Computed values

La2Ni2I(11-20) surface [P-6m2], 4.1 Å film
functional: DFT-PBEsol
calculated VBM–CBM gap: 0.0 eV

Ba3SrMo4O16 [P1]
functional: DFT-r2SCAN
a: 5.561 Å
cell length b: 7.418 Å
lattice constant c: 10.81 Å

Al2Cl3F3 [Fmmm]
functional: vdW-DF-cx
effective mass of electrons: 0.36 m₀

Ge2SSe [Pmn21], neutral Ge-on-Se antisite, 32-atom cell, from the pure elements
functional: DFT-r2SCAN
remark: doubtful: it includes the strain energy of another functional's geometry
formation energy: 2.3 eV

SnGeSi4O12 [C2]
functional: rigid-ion Morse (force field)
G_VRH: 23.42 GPa
VRH Young's modulus: 55.74 GPa
maximum zone-centre phonon frequency ω_max of the modelled cell: 1039 1/cm
mixing energy relative to GeSi2O6 and SnSi2O6 in the C2 structure: 6.654 meV atom⁻¹
ν_VRH: 0.190
v_L (polycrystal): 4.371 km/s

rock-salt ZrN [Fm-3m], neutral N vacancy, 32-atom cell
functional: DFT-PBE
electronic DOS in a window of about ±0.4 eV centered on the Fermi energy: 0.351 states/eV per atom

K2BiNbO6 [Fm-3m], Zr replacing Bi, 1 in 4
functional: DFT-r2SCAN
a: 8.164 Å
average bond length at the dopant site (6 nearest neighbors): 2.106 Å
relative variation of the volume per atom: 0.200 %

InTaS2Se2 [Pm], 2D sheet, 2 layers
functional: DFT (LDA)
remark: doubtful
ionization potential (IP): 5.9 eV

Sn2GeCSi8 [Cm]
functional: DFT-PBEsol
mean atomic volume: 22 Å3/atom

Pb3SSe2(001) surface [Immm], 19.6 Å film
functional: DFT-PBE
ionization potential (IP): 4.5 eV

griceite (LiF), (001) surface, 16.0 Å film
functional: HSE06@PBE
calculated direct band gap: 8.832 eV
measured: bulk LiF (Fm-3m): band gap 13.6 eV (direct)

GeSi2O6 [C2], N replacing O (site 1 of 3), 4.17% N
functional: HSE06@PBE
calculated gap between the highest occupied and lowest unoccupied levels: 3.081 eV
cell spin magnetic moment: 1 μB
highest spin magnetic moment among all atomic sites: 0.297 μB

ordered Ge0.5Si0.5O2(110) surface [I41md], 6.5 Å film
functional: HSE06@PBE
calculated direct band gap: 4.730 eV

Sn3SiO8 [C2/m]
functional: DFT-PBEsol
average distance from Sn to its 6 nearest neighbors: 2.061 Å

wurtzite InSb(10-10) surface, 8.0 Å film
functional: DFT-PBEsol
surface energy per unit area: 0.4 J m-2

Na2ZnSnO4 [C2/m]
functional: DFT-PBEsol
remark: without LO-TO splitting
maximum zone-center phonon frequency (no LO-TO splitting): 560 1/cm

beta-PbF2(111) surface, 10.4 Å film
functional: PET-MAD-S 1.6 (machine-learned potential)
surface energy per unit area: 0.3 J m-2

TiNiSi4(11-20) surface [R-3m], 5.5 Å film
functional: DFT-r2SCAN
electronic DOS in a window of about ±0.2 eV centered on the Fermi energy: 0.485 states/eV per atom

CuSn4AuBi4(100) surface [C2], 13.2 Å film
functional: DFT-PBE
electronic DOS in a window of about ±0.2 eV centered on the Fermi energy: 0.453 states/eV per atom

ordered W0.25Mo0.75O3 [Cm]
functional: DFT-r2SCAN
calculated VBM–CBM gap: 1.8 eV

ordered PbS0.5Se0.5(110) surface [P4/mmm], 9.0 Å film
functional: WC
electron affinity (EA): 3.8 eV

EuPd2Si2(100) surface [I4/mmm], 4.2 Å film
functional: DFT-PBEsol
surface energy per unit area: 1.4 J m-2

Li2CaSiO4(100) surface [I-42m], 10.0 Å film
functional: DFT-PBEsol
electron affinity (EA): 2.9 eV

MgTi2O4 [Cmcm]
functional: DFT-PBEsol
electronic DOS in a window of about ±0.4 eV centered on the Fermi energy: 0.414 states/eV per atom

Cu2O(111) surface [Pn-3m], 12.2 Å film
functional: DFT-PBE
electron affinity (EA): 4.3 eV
measured: Cu2O (cuprite, Pn-3m): electron affinity 3.3 eV (approximate)

ordered Sc0.8In0.2N(110) surface [I4/mmm], 6.8 Å film
functional: WC
remark: doubtful: it includes the strain energy of another functional's geometry
surface energy per unit area: 1.3 J m-2

TiSSe [P63mc]
functional: r²SCAN+rVV10
remark: doubtful: it includes the strain energy of another functional's geometry
enthalpy of formation: -1.4 eV/atom

FeIrAl2 [Fm-3m], (110) surface, 4.1 Å film
functional: DFT-PBEsol
total magnetic moment per atom: 0.6 Bohr magnetons per atom

zinc-blende AlAs
functional: DFT-r2SCAN
mean atomic volume: 23 Å3/atom
measured: volume 22.67 Å³/atom (diffraction)

vacancy-ordered double perovskite Rb2TeCl6 [Fm-3m], (111) surface, 18.3 Å film
functional: HSE06@PBE
electron affinity (EA): 3.3 eV

RuCoNi2Si8 [P4/mmm]
functional: DFT-PBE
electronic DOS in a window of about ±0.4 eV centered on the Fermi energy: 0.309 states/eV per atom

KF(001) surface [Fm-3m], 8.1 Å film
functional: DFT-PBE
surface energy per unit area: 0.2 J m-2